DFT results

When the (1 0 0) facet of indium gallium phosphide (In2GaP3) (space group Imm2) (8.0 Å thick) is calculated with PBE+D3(BJ), the ionization potential is 5.1 eV.

We ran PBE on thortveitite-type Cd2V2O7 (1 1 0) (10.9 Å thick) and found that its ionization potential is 7.2 eV.

We ran PET-OMat-S+D3(BJ) (machine-learned potential) on As2S2Se (space group I41md) (remark: doubtful: it relaxed to a cell whose proportions differ from the given one's by over 8%) and found that its ΔHf is 0.0 eV/atom.

When AgCuIn4 (space group I422) is calculated with vdW-DF-cx, the DOS within ~0.2 eV of EF is 0.413 states/eV per atom.

We ran MACE-MPA-0 (machine-learned potential) on intermetallic SrPd3Pt2 (space group Cmmm) and found that its mean atomic volume is 19 Å^3/atom.

When SnGeO4 (0 0 1) (space group I41/a) (8.0 Å thick) is calculated with PBEsol, the E_surf is 0.8 J m⁻².

We ran MACE-MPA-0 (machine-learned potential) on a Cl substitutional on Te in Cd3ZnSe3Te (space group P3m1) (1 out of 4) and found that its substitutional energy is -0.1 eV.

We ran PBE on Fe3Pt3SbAs2 (space group P-62m) and found that its mean atomic volume is 16 Å^3/atom.

When M'-YTaO4 (space group P2/c) is calculated with MACE-MPA-0+D3(BJ) (machine-learned potential), the ΔHf is -3.5 eV/atom. Measurements on YTaO4 (P2/c) find a formation enthalpy of -2067 kJ/mol (M' monoclinic, powder, 298 K, oxide melt solution calorimetry with literature oxide enthalpies).

We ran LDA on the (11-20) surface of α-AgGaO2 (space group R-3m) (6.0 Å film) and found that its calculated minimum direct energy gap is 0.783 eV. When bulk AgGaO2 (Pna21) is measured, the band gap is 2.19 eV (powder).

When LaCuOSe (1 0 0) (space group P4/nmm) (8.0 Å thick) is calculated with RPBE (remark: doubtful: it includes the strain energy of another functional's geometry), the E_surf is 0.7 J m⁻².

We ran PET-OMAD-S (machine-learned potential) on intermetallic LaSn2Pb (space group P4/mmm) and found that its transverse acoustic velocity vT in polycrystalline form is 1.309 km/s and its Debye temperature derived from elastic moduli is 145.4 K.

We ran r2SCAN on a neutral vacancy on the Ga sublattice in Sr2GaSbO6 (space group P4/mbm) (simulation box of 40 atoms) and found that its max. atomic spin moment ms is 0.399 μB.

We ran HSE06@PBE on magnesium cadmium zinc oxide (MgCdZnO3) (space group P3m1) and found that its calculated minimum direct energy gap is 2.525 eV.

We ran PBE on a (0001) film of Ru (ca. 13 Å thick, outermost ruthenium exchanged for platinum) and found that its DOS within ~0.2 eV of EF is 0.947 states/eV per atom.

When MgNi2In (space group I4/mmm) is calculated with PBEsol, the mean atomic volume is 14 Å^3/atom.